Calculated properties

crystal, symmetry, system, functional, remark, result, measured
LiRh2Ti, "P4/mmm, tetragonal", -, DFT (PBEsol), -, volume per atom 13.1 Å³/atom, -
CaNNi, "P42/mmc, tetragonal", -, HSE06 hybrid DFT, -, volume per atom 14.7 Å³/atom, volume = 14.98 Å³/atom (diffraction)
CaCuGe2Ru, "I-4m2, tetragonal", -, MACE-MPA-0 (machine-learned potential), -, elastic stiffness constant C44 43.49 GPa; ν_VRH 0.315; vL (polycrystal) 4.610 km/s; polycrystalline transverse sound velocity 2.394 km/s; θD from elastic constants 305.0 K, -
HfZrS2Se2, Cm, +3% uniaxial strain along [010], optB88-vdW, -, volume per atom 24.3 Å³/atom, -
AsB5N4, "I-4, tetragonal", -, HSE06 hybrid DFT, -, calculated Eg^dir 4.631 eV, -
Sn4GeSi3, R3m, -, optB88-vdW, doubtful, DOS near EF (about ±0.2 eV) 0.191 states/eV per atom, -
CdHgS8Zn6, "P3m1, trigonal", -, Stillinger-Weber (force field), -, GH 28.73 GPa; E_Hill 77.21 GPa; elastic stiffness constant C11 124.5 GPa; elastic stiffness constant C12 60.72 GPa; elastic stiffness constant C13 60.69 GPa; elastic stiffness constant C33 127.0 GPa, -
Cd3SSe2TeZn, "Cm, monoclinic", "uniaxially strained by +3% along [010], zero transverse strain", r2SCAN meta-GGA, without LO-TO splitting, ω_max(Γ) 256 1/cm, -
MgSe3TeZn3, "P3m1, trigonal", "under biaxial strain of +1% in the (11-20) plane, other dimensions fixed", PET-OMAD-S (machine-learned potential), -, softest optical mode frequency at q = 0 (negative if unstable) 36.99 1/cm, -
Bi3Ga4InP2, "R3m, rhombohedral", -, HSE12, -, volume per atom 27.9 Å³/atom, -
LaRuGeN, P4/nmm, -, DFT (PBEsol), -, DOS near EF (about ±0.2 eV) 0.410 states/eV per atom; GH 56.29 GPa; E_Hill 149.6 GPa; elastic stiffness constant C11 183.6 GPa; elastic stiffness constant C12 103.4 GPa; elastic stiffness constant C13 124.4 GPa, -
AlGa2InSb4, "I-42m, tetragonal", -, r²SCAN+SOC, -, electron effective mass m* 0.03 m0, -
HfTaB2, Amm2, -, DFT (PBEsol), -, formation enthalpy -0.82 eV atom⁻¹, -
Heusler AlCo2Ti, "Fm-3m, cubic", -, WC, -, magnetic moment per atom 0.24 Bohr magnetons per atom, "saturation moment per atom = 0.1875 μB (5 K, SQUID magnetometry)"
Al3InP2Sb2, "R3m, rhombohedral", -, HSE06 hybrid DFT, -, calculated Eg^dir 1.173 eV, -
GaO4V, "Cmcm, orthorhombic", -, DFT (PBEsol), -, low-frequency dielectric constant 10.8, -
tetragonal BaTiO3, P4mm, -2.4% biaxial strain in the (110) plane, SOGGA, without LO-TO splitting, ω_max(Γ) 505 1/cm, "unstrained BaTiO3 (P4mm): highest zone-centre phonon = 515 cm⁻¹ (single crystal, Raman)"
PbTa2, "I4/mmm, tetragonal", -, RPA@r²SCAN, -, formation enthalpy 0.23 eV atom⁻¹, -
NbPSbW, "Imm2, orthorhombic", -, r²SCAN+D3(BJ)-ATM, -, volume per atom 17.7 Å³/atom, -
Cd3O4Zn, "P-43m, cubic", -, r²SCANh, -, calculated Eg^dir 0.951 eV, "Cd3O4Zn (alloy, Fm-3m): optical gap = 2.8 eV"
RhRu3Sn8, "P422, tetragonal", (100) plane strained biaxially by -1%, HSEsol+SOC, -, volume per atom 18.6 Å³/atom, -
PbSe2Te2Zn3, "Pm, monoclinic", -, BEEF-vdW, -, electron effective mass m* 0.18 m0, -
alpha-Cl2Mg, "R-3m, rhombohedral", "[1-100], [11-20] shear strain component = +5.4%", PBEsol+D3(BJ), without LO-TO splitting, ω_max(Γ) 359 1/cm, -
CdF6He2Ti, "Fm-3m, cubic", -, r2SCAN meta-GGA, without LO-TO splitting, ω_max(Γ) 664 1/cm, -